Crystal  Space group  Case  Functional  Remark  Result  experiment
ZrO<sub>2</sub>  Pbcn, no. 60  -  SevenNet-l3i5 (machine-learned potential)  -  formation energy -3.31 eV per atom  ZrO2 (phase not stated): formation enthalpy -1090 kJ/mol (298 K)
BaHOCl  Pnma  (010) surface, 4.8 Å film  r2SCAN  -  ionization energy 6.28 eV  -
Ta₂WMoP₄  #187  Zr_{Ta}, 1 in 8  PBEsol  -  density of states within about 0.4 eV of the Fermi level 0.395 states/eV per atom  -
La<sub>6</sub>As<sub>2</sub>SbBi<sub>2</sub>P  C2/m, no. 12  -  r2SCAN  -  density 6.601 g/cm³; mean distance to the nearest neighbour 3.128 Å; lattice constant a 19.71 Å; lattice constant b 4.488 Å; lattice constant c 9.073 Å; β of the conventional cell 103.0 °  -
BaRu<sub>2</sub>Ge<sub>2</sub>(010) slab  Fddd, no. 70  13.1-Å-thick slab  PBEsol  -  surface energy 1.63 J/m²  -
HfZr<sub>2</sub>TiSi<sub>8</sub>  Amm2, no. 38  Nb<sub>Zr</sub> center, sublattice concentration 1/8  HSE06  -  density of states within about 0.4 eV of the Fermi level 0.239 states/eV per atom  -
ZrFeNi2Pd2  Imm2  -  LDA  doubtful: it includes the strain energy of another functional's geometry  formation energy -0.19 eV per atom  -
KCuTe  P-6m2  neutral Cu vacancy, 24-atom cell  LDA  -  theoretical gap between filled and empty levels 0.000 eV  -
rhombohedral CaUO<sub>4</sub>  -  -  MACE-MPA-0 (machine-learned potential)  -  volume 13.1 Å³ per atom  -
Zr2Nb2Fe4As3P  Pm  -  HSE06  doubtful: it includes the strain energy of another functional's geometry  formation energy -0.37 eV per atom  -
Ti<sub>2</sub>Pt<sub>2</sub>InBi  I-42d, no. 122  -  PBEsol  -  elastic constant C13 108.2 GPa; elastic constant C33 188.6 GPa; elastic constant C44 53.62 GPa; Poisson's ratio (Hill average) 0.342; longitudinal speed of sound in a polycrystal 4.244 km/s; transverse speed of sound in a polycrystal 2.081 km/s  -
WPt<sub>4</sub>Cu<sub>3</sub>  I4/mmm, no. 139  -  PBEsol  -  volume 13.8 Å³ per atom  -
SrAgCrTe<sub>3</sub>  P2<sub>1</sub>/m, no. 11  -  PET-OMat-S (machine-learned potential)  -  volume 27.8 Å³ per atom  -
PtTe5  P2/m  (100) surface, 15.3 Å film  rVV10  doubtful: it includes the strain energy of another functional's geometry  surface energy 0.42 J/m²  -
YScAuAg(110) slab  F-43m, no. 216  7.4-Å-thick slab  r²SCAN+D3(BJ)-ATM  -  theoretical band gap 0.00 eV  -
Sc<sub>4</sub>PtAu<sub>3</sub>  Pmmm, no. 47  V<sub>Sc</sub><sup>0</sup> center (next to 8 Au), 32-atom simulation cell  r2SCAN  -  mean outward shift of the defect site's first shell of neighbours 0.355 Å; largest shift of a host atom 0.753 Å  -
Co<sub>2</sub>Se<sub>2</sub>BrCl  P-1, no. 2  -  rVV10  doubtful: it relaxed to a cell whose proportions differ from the given one's by over 8%  hole mass (harmonic mean over directions) 1.735 m_e; shear modulus (Hill average) 20.22 GPa; Young's modulus (Hill average) 51.88 GPa; highest zone-centre vibration of the computed cell 283.3 cm⁻¹; energy of mixing from CoSeBr and CoSeCl in the C2/m structure 0.808 meV/atom; Poisson's ratio (Hill average) 0.283  -
CaLaNi<sub>4</sub>In<sub>2</sub>  Pmm2, no. 25  V<sub>Ca</sub><sup>0</sup> center, relative to the pure elements, supercell of 32 atoms  LDA  doubtful: it includes the strain energy of another functional's geometry  formation energy 3.16 eV  -
TaSn<sub>3</sub>S<sub>4</sub>Se<sub>4</sub>  P2/m, no. 10  -  r²SCAN+D3(BJ)  -  density of states within about 0.4 eV of the Fermi level 0.162 states/eV per atom  -
zincblende LiBr  -  -  r2SCAN  -  lattice constant a 5.848 Å  -
Ti<sub>4</sub>W(001) slab  P2<sub>1</sub>/m, no. 11  20.7-Å-thick slab  r²SCAN+SOC  -  work function 3.37 eV  -
GaAlAsSb(010) slab  Pmc2<sub>1</sub>, no. 26  14.4-Å-thick slab  TASK  -  ionization energy 4.80 eV  -
RuB(10-10) slab  P6<sub>3</sub>/mmc, no. 194  9.8-Å-thick slab  r²SCAN+SOC  doubtful: it includes the strain energy of another functional's geometry  surface energy 2.19 J/m²  -
Nb<sub>8</sub>V<sub>2</sub>Mo  -  slab cut parallel to the (100) plane, with a thickness of about 8 Å, orientation given in the ordered crystal's own axes  optB88-vdW  -  density of states within about 0.2 eV of the Fermi level 1.347 states/eV per atom  -
CoIrRu16  C2/m  -  PET-OMat-S (machine-learned potential)  -  volume 13.7 Å³ per atom  -
TaP(100) slab  I4<sub>1</sub>md, no. 109  5.0-Å-thick slab  r2SCAN  -  surface energy 2.95 J/m²  -
RbAlO2  I-42d  -  WC  -  hole mass (harmonic mean over directions) 1.748 m_e  -
Ti<sub>3</sub>Ag  P4/nmm, no. 129  -  PBEsol  -  volume 16.6 Å³ per atom  Ti3Ag (P4/mmm): volume 17.31 Å³/atom (diffraction)
Ru4FeIr4  I4/mmm  (101) surface, 6.8 Å film  PET-OMat-S (machine-learned potential)  -  surface energy 2.98 J/m²  -
Ta<sub>2</sub>WSnS<sub>8</sub>  P1, no. 1  Se<sub>S</sub> center (site 4 of 8), sublattice concentration 1/16  HSE06  -  density of states within about 0.4 eV of the Fermi level 0.254 states/eV per atom  -
FePd<sub>4</sub>  I4/m, no. 87  -  r2SCAN  -  magnetic moment 0.91 μB per atom  -
α-MoB<sub>2</sub>  P6/mmm, no. 191  Lu<sub>Mo</sub> center, 5.56% Lu doping  r2SCAN  -  lattice constant a 3.031 Å; lattice constant c 3.329 Å; mean distance from the doped site to its 12 nearest neighbours 2.440 Å; change in volume per atom 1.109 %  -